Simulation summary

PET-OMat-S+D3(BJ) (machine-learned potential) run on In6WO12 (space group R-3), +3% biaxial strain in the (0001) plane finished: atomic volume = 13 Å3/atom; vs measured: unstrained In6WO12 (R-3): volume 12.19 Å³/atom (diffraction)
PBE+U run on ReGd₃C₇ (space group #63) finished: atomic volume = 13 Å3/atom
DFT (PBEsol) run on NbLuO₄ (space group #115), under 10 GPa pressure finished: atomic volume = 10 Å3/atom
PET-OMat-S (machine-learned potential) run on Ni₃CoFe₄ (space group #139) finished: atomic volume = 11 Å3/atom
DFT (PBE) run on ScGeSbTe4 (space group Cmme), +1.6% biaxial strain in the (001) plane finished: atomic volume = 31 Å3/atom
vdW-DF-C09 run on ReMo₂WS₈ (space group #187) finished: atomic volume = 17 Å3/atom
DFT (PBEsol) run on ordered Hf₀.₅Zr₀.₅Ge₀.₅Si₀.₅O₄ (space group #82), -2.4% [001] uniaxial strain finished: atomic volume = 10 Å3/atom
DFT (r2SCAN) run on ordered GaAs₀.₆Sb₀.₄ (space group #160), +1.2% equibiaxial strain in (112̄0) finished: atomic volume = 26 Å3/atom
PET-OMat-S (machine-learned potential) run on CuCo2Ni (space group P3m1) finished: atomic volume = 11 Å3/atom
DFT (PBE) run on Hf₂CSi (space group #166), +2% equibiaxial strain in (0001) finished: atomic volume = 16 Å3/atom
AM05 run on Sn₂Cu₃Ag₃ (space group #25), under 5 GPa pressure finished: atomic volume = 16 Å3/atom
MACE-MPA-0 (machine-learned potential) run on ordered Cs₀.₅Rb₀.₅Cl (space group #164), +3% equibiaxial strain in (0001) finished: atomic volume = 42 Å3/atom
DFT (PBEsol) run on CdRb₂SeSO₆ (space group #166), R3̄m-type order, 100% pairs of dissimilar atoms finished: atomic volume = 16 Å3/atom
DFT (PBEsol) run on ordered Si₀.₅Sn₀.₅ (space group #221) finished: atomic volume = 21 Å3/atom
DFT (r2SCAN) run on ordered TaW₀.₅Mo₀.₅P₂ (space group #25), -1% [100] uniaxial strain finished: atomic volume = 15 Å3/atom
MACE-MPA-0 (machine-learned potential) run on Sn₂ZrAg₂Sr (space group #160), +0.8% equibiaxial strain in (0001) finished: atomic volume = 26 Å3/atom